First-principles data

Task: estimate the GGA-PBE result for Cs2GeI6 (Fm-3m) (uniaxial strain ε = -3.6% along [110]) (remark: without LO-TO splitting).
Answer: highest optical phonon frequency at Γ 159 1/cm

Task: estimate the GGA-PBE result for Cs2HgO2 (I4/mmm) (-2% (001) biaxial strain).
Answer: calculated smallest valence-to-conduction band gap at the same k-point 2.121 eV

Q: What does GGA-PBEsol give for NdYLu2O6 (R32)?
A: The magnetic moment is 0.30 μB/atom.

Q: What does BLYP give for WO3 (P-421m) (remark: doubtful)?
A: The hole effective mass mh* harmonically averaged over directions is 1.598 m0.

Task: estimate the DFT-LDA result for LiBS2 (P3m1) (uniaxial strain ε = -2% along [0001]).
Answer: lattice constant a 3.297 Å, unit-cell parameter c 6.004 Å, ρ 2.406 g/cc, mean nearest-neighbour distance 1.941 Å, shortest B–neighbor distance in the first coordination shell 1.752 Å and maximum distance from B to its first-shell neighbors 1.752 Å

Task: estimate the GGA-PBEsol result for ZrMoN2 (P-6m2).
Answer: volume 10.8 Å³ per atom

Q: What does DFT-LDA give for InB2N2Sb (Cm)?
A: The volume is 19.5 Å³ per atom.

Task: estimate the PBE+U result for Ca3Mn4BiO12 (Pm).
Answer: magnetic moment 0.65 μB/atom

Measurements on unstrained BaTiO3 (phase not stated) find an electron mass of 10 m_e (smallest effective mass, slightly oxygen-deficient).
Task: estimate the GGA-PBE result for BaTiO3 (C2221) (uniaxial strain ε = +1.5% along [001]).
Answer: effective mass of electrons 0.90 m0

Task: estimate the PET-OMat-S (machine-learned potential) result for In2AlP3 (P3m1) (+1% (11-20) biaxial strain).
Answer: volume 24.8 Å³ per atom

Q: What does vdW-DF give for Ti2PdZn (P4/mmm)?
A: The density of states within about 0.2 eV of the Fermi energy is 1.184 states/eV per atom and the avg. Fermi velocity vF is 2.520 10⁵ m/s.

Task: estimate the GGA-PBEsol result for TiNi6Ge3Si3 (P-6m2).
Answer: density of states within about 0.4 eV of the Fermi energy 0.605 states/eV per atom, spin polarisation near the Fermi level -1.32 % and maximum local spin moment 0.239 Bohr magnetons

Q: What does PET-OMat-S (machine-learned potential) give for Li2CuIn (Fm-3m) (remark: without LO-TO splitting)?
A: The highest optical phonon frequency at Γ is 375 1/cm.

Task: estimate the PET-MAD-S 1.6 (machine-learned potential) result for Sc5Ga2N7 (R-3m).
Answer: formation energy per atom -1.64 eV/atom

Task: estimate the r²SCAN result for MnFePd3Ni3 (Pmmm).
Answer: formation energy per atom -0.21 eV/atom

Task: estimate the r²SCAN result for TiTa2Nb2Ru5 (P4/mmm) (-1.5% (001) biaxial strain).
Answer: lattice constant a 3.017 Å, unit-cell parameter c 16.83 Å, ρ 11.93 g/cc, mean nearest-neighbour distance 2.680 Å, shortest Ru–neighbor distance in the first coordination shell 2.639 Å and maximum distance from Ru to its first-shell neighbors 3.276 Å

Task: estimate the GGA-PBEsol result for ordered Sc0.5In0.5N (P4/mmm) (uniaxial strain ε = +0.5% along [110]).
Answer: lowest ω_opt(Γ) (< 0 if imaginary) 147.2 1/cm

Task: estimate the GGA-PBEsol result for CsY2CuS4 (Cmcm) (remark: without LO-TO splitting).
Answer: highest optical phonon frequency at Γ 327 1/cm

Task: estimate the GGA-PBE result for Na2MoSe4 (P-62m).
Answer: volume 23.7 Å³ per atom

Task: estimate the MACE-MPA-0+D3(BJ) (machine-learned potential) result for In8PAs7 (I-42m).
Answer: formation energy per atom -0.18 eV/atom

Q: What does HSE06@PBE give for MgB2Br8 (P-3m1) (at 2 GPa)?
A: The calculated energy gap is 2.64 eV.

Task: estimate the MACE-MPA-0 (machine-learned potential) result for MnFeCo2Ni4 (Pmm2) (+2.25% (001) biaxial strain).
Answer: energy relative to the unstrained structure 6.870 meV/atom and average in-plane normal stress (+ tensile, − compressive) 4.101 GPa

In the lab, MoSSe (P3m1) shows a highest zone-centre phonon of 442 cm⁻¹ (film, 1 layer, 10 K, Raman).
Q: What does SevenNet-0+D3(BJ) (machine-learned potential) give for MoSSe (P-6m2) (remark: without LO-TO splitting)?
A: The highest optical phonon frequency at Γ is 436 1/cm.

Task: estimate the rev-vdW-DF2 result for PbHfCO (P3m1) (P = 1.5 GPa).
Answer: lattice constant a 3.639 Å, unit-cell parameter c 6.367 Å, ρ 9.409 g/cc, mean nearest-neighbour distance 2.154 Å, shortest O–neighbor distance in the first coordination shell 1.993 Å and maximum distance from O to its first-shell neighbors 1.993 Å

Task: estimate the DFT-LDA result for HfSiGeO6 (P2) (remark: doubtful).
Answer: hole effective mass mh* harmonically averaged over directions 2.488 m0

Q: What does PET-OMAD-S (machine-learned potential) give for LuGa2AlO6 (Cm) (-1.5% (001) biaxial strain)?
A: The energy relative to the unstrained structure is 4.109 meV/atom and the average in-plane normal stress (+ tensile, − compressive) is -3.784 GPa.

In the lab, Bi2MoO6 (koechlinite, Pca21) at ambient pressure shows a density of 8.281 g/cm³ (X-ray density).
Q: What does GGA-PBEsol give for Bi2MoO6 (Cmce) (P = 8 GPa)?
A: The lattice constant a is 5.284 Å, the unit cell dimension b is 15.71 Å, the unit-cell parameter c is 5.362 Å, the ρ is 9.105 g/cc, the mean nearest-neighbour distance is 2.045 Å and the shortest Mo–neighbor distance in the first coordination shell is 1.861 Å.

Q: What does PET-OMat-S (machine-learned potential) give for BaEuAl8 (Cmmm)?
A: The volume is 22.5 Å³ per atom.

Measurements on CoAl (Pm-3m) at ambient pressure find a melting point of 1628 °C (congruent).
Task: estimate the r²SCAN result for CsCl-type CoAl (P = 5 GPa).
Answer: density of states within about 0.2 eV of the Fermi energy 0.329 states/eV per atom and melting point 2600 K

Task: estimate the rigid-ion Morse (force field) result for GeSi2O6 (C2) (+2.4% uniaxial deformation along [100], cell otherwise fixed).
Answer: energy relative to the unstrained structure 1.828 meV/atom and stress along the uniaxial loading direction (positive for tension) 1.837 GPa

Task: estimate the GGA-PBE result for SnBi (Cmce).
Answer: lattice constant a 11.32 Å, unit cell dimension b 6.484 Å, unit-cell parameter c 6.593 Å, ρ 8.998 g/cc, mean nearest-neighbour distance 3.233 Å and closest interatomic contact involving bismuth 3.337 Å

Task: estimate the GGA-PBEsol result for a free-standing 2D crystal of CuSnO2 (ε_biax = +2.4% in plane) (remark: doubtful).
Answer: workfunction 5.32 eV